CsSrF₃ [P4/mbm, No. 127], neutral fluorine vacancy (2-fold site), 30-atom cell
functional: DFT-r2SCAN
calculated max. energy gap near E_F: 5.385 eV
calculated E_LUMO − E_HOMO: 1.003 eV

Mg2ScZrAu2Ag2 [P-4m2], Hf substituting for Zr, 1 in 4
functional: DFT-PBEsol
substitutional energy: 0.1 eV

InMnF₃ [P1̄, No. 2]
functional: DFT-r2SCAN
remark: not the ground state
max. atomic spin moment m_s: 4.349 Bohr magnetons

bcc V, (1 1 1) slab, 7.7 Å film
functional: r²SCAN-L
workfunction: 3.7 eV
experiment: V (Im-3m): work function = 4.3 eV

Zr₂Nb₂Fe₄AsP₃ [Pm, No. 6]
functional: HSE03
density of states N(E) averaged over approximately E_F ± 0.4 eV: 0.465 states/eV per atom

In₃NPSb [Cm, No. 8]
functional: DFT-PBEsol
V/N: 24 Å^3/atom

Sc₅CuZn₄ [P4/mmm, No. 123], (1 0 1) slab, 9.6 Å film
functional: DFT-HSE06
remark: doubtful: it includes the strain energy of another functional's geometry
γ_surf: 1.6 J/m^2

Co₃NiAs₃S₅ [R3, No. 146], copper substitutional on cobalt, 1 in 6
functional: DFT-r2SCAN
unit cell dimension a: 7.923 Å
unit-cell edge length c: 9.702 Å
average distance from the dopant site to its 6 nearest neighbors: 2.429 Å
relative change in mean atomic volume: 2.300 %

Ru₆Pt [R3̄m, No. 166]
functional: PET-OMAD-S (machine-learned potential)
lowest Γ-point phonon frequency excluding acoustic modes (imaginary reported as negative): 65.95 1/cm

In₂GaAlP₄ [Pc, No. 7], neutral aluminum interstitial, 32-atom cell, from the pure elements
functional: DFT (LDA)
remark: doubtful: it includes the strain energy of another functional's geometry
energy of formation: 2.5 eV

Hf₃ZrSe₃Te₅ [P3m1, No. 156], neutral selenium vacancy (site 1 of 3), 48-atom cell
functional: HSE06+D3(BJ)
density of states N(E) averaged over approximately E_F ± 0.4 eV: 0.184 states/eV per atom

corundum-type V2O3 [R-3c], In substituting for V, 1 in 16
functional: DFT-r2SCAN
substitutional energy: 2.6 eV

MoPt₅ [P6̄2m, No. 189], neutral platinum vacancy (next to 3 Mo and 9 Pt), 36-atom cell
functional: MGGAC
density of states N(E) averaged over approximately E_F ± 0.4 eV: 0.964 states/eV per atom

Mo₃N₂ [R3̄m, No. 166]
functional: DFT-PBEsol
density of states N(E) averaged over approximately E_F ± 0.2 eV: 0.541 states/eV per atom
G_VRH: 160.2 GPa
Young's modulus (Voigt–Reuss–Hill average): 416.6 GPa
elastic modulus C11: 558.8 GPa
elastic modulus C12: 246.0 GPa
elastic modulus C13: 205.9 GPa

La₈Ge₃AsTe₄ [R3̄m, No. 166], neutral tellurium vacancy (site 2 of 2), 32-atom cell
functional: DFT-PBEsol
density of states N(E) averaged over approximately E_F ± 0.4 eV: 0.413 states/eV per atom

Sc₃HfO₆ [P2₁/m, No. 11]
functional: DFT-r2SCAN
density of states N(E) averaged over approximately E_F ± 0.4 eV: 0.154 states/eV per atom
G_VRH: 94.58 GPa
Young's modulus (Voigt–Reuss–Hill average): 245.7 GPa
polycrystalline Poisson's ratio ν (Hill average): 0.299
longitudinal acoustic velocity (polycrystalline average): 7.299 km s⁻¹
S-wave velocity of the polycrystalline material: 3.910 km s⁻¹

Hf4InSn [P4/mcc], Ta substituting for Hf, 1 in 16
functional: r²SCAN+rVV10
remark: doubtful: it includes the strain energy of another functional's geometry
substitutional energy: 0.7 eV

Ti₄CrGa₃ [I4/mmm, No. 139], (1 0 0) slab, 8.5 Å film
functional: DFT-r2SCAN
density of states N(E) averaged over approximately E_F ± 0.2 eV: 0.865 states/eV per atom

MgHfNiCu [F4̄3m, No. 216], manganese substitutional on copper, 1 in 8
functional: DFT-PBEsol
density of states N(E) averaged over approximately E_F ± 0.4 eV: 0.667 states/eV per atom

V₇Pt [I4/mmm, No. 139], (1 0 0) slab, 8.4 Å film
functional: DFT-PBEsol
calculated band gap: 0.0 eV

Ca2YLu3O8 [Cm]
functional: DFT-r2SCAN
ΔE_f: -3.7 eV/atom

Fe₄Pt₃Pd₂ [C2/m, No. 12]
functional: EAM (force field)
V/N: 13 Å^3/atom

ullmannite-type IrSbSe [P213]
functional: DFT-HSE06
calculated max. energy gap near E_F: 1.933 eV
calculated E_LUMO − E_HOMO: 1.933 eV

Ni7GaP2 [I4/mmm], (100) surface, 3.6 Å film
functional: DFT-PBEsol
workfunction: 4.8 eV